Q: What does DFT-HSE06 give for Ba1 O8 S2 Sr1 (#148) (at 5 GPa)?
A: The lattice parameter along the a axis is 5.061 Å, the length of lattice vector c is 22.05 Å, the ρ_calc is 4.248 g/cm3, the mean nearest-neighbor separation is 1.667 Å, the smallest first-neighbour distance of barium is 2.797 Å and the d_max from Ba to its first coordination shell is 2.934 Å.

Q: What does PET-MAD-S 1.6 (machine-learned potential) give for B2 La1 O1 Rh2 (#139) (+4.5% shear strain between [110] and [001])?
A: The lowest zone-center optical phonon frequency (negative if imaginary) is 99.85 cm-1.

Task: estimate the DFT-PBEsol result for HfZr4VN6 (P3m1) (remark: not the ground state; doubtful).
Answer: average volume per atom 11.2 A^3/atom

Q: What does DFT (LDA) give for Cs1 H6 Rb1 Si1 (#216)?
A: The me* is 0.42 mₑ.

Q: What does DFT-r2SCAN give for AcZn2VN4 (I-42m) (+2% uniaxial strain along [001], other dimensions held)?
A: The lowest zone-center optical phonon frequency (negative if imaginary) is 128.0 cm-1, the ⟨ε∞⟩ is 8.054 and the zero-frequency electronic refractive index (directional average) is 2.838.

Task: estimate the DFT-HSE06 result for Cu1 Sn1 (#11).
Answer: average volume per atom 18.6 A^3/atom
Experiment gives Cu1 Sn1 (P63/mmc) a volume of 19.33 Å³/atom (diffraction).

Task: estimate the DFT-PBEsol result for B2 Ge1 Mg1 N4 (#121).
Answer: polycrystalline shear modulus in the Voigt-Reuss-Hill approximation 144.1 GPa, aggregate Young's modulus Y (VRH) 361.4 GPa, elastic constant C11 354.0 GPa, elastic constant C12 185.1 GPa and elastic constant C13 168.9 GPa

Q: What does DFT-r2SCAN give for F6 In1 Na1 Ti1 (#149)?
A: The static k value is 14.5.

Q: What does PET-OMAD-S (machine-learned potential) give for NaCl-type InSe (+2% uniaxial strain along [001])?
A: The lowest zone-center optical phonon frequency (negative if imaginary) is 72.17 cm-1.

Q: What does PET-OMat-S (machine-learned potential) give for Hf1 Mg1 N4 Ti1 Zn1 (#10) (remark: doubtful: the cell and its end members may not have kept one structure)?
A: The formation energy referenced to the P2/m phases of Mg2HfTiN4 and Zn2HfTiN4 is -13.08 meV/atom.

Task: estimate the MACE-MPA-0 (machine-learned potential) result for TlGa3Al2P6 (P3m1).
Answer: polycrystalline shear modulus in the Voigt-Reuss-Hill approximation 35.78 GPa, aggregate Young's modulus Y (VRH) 93.38 GPa, elastic constant C11 127.4 GPa, elastic constant C12 57.65 GPa, elastic constant C13 46.50 GPa and elastic constant C33 164.0 GPa

Q: What does DFT-r2SCAN give for La3ScO6 (R-3)?
A: The average volume per atom is 16.5 A^3/atom.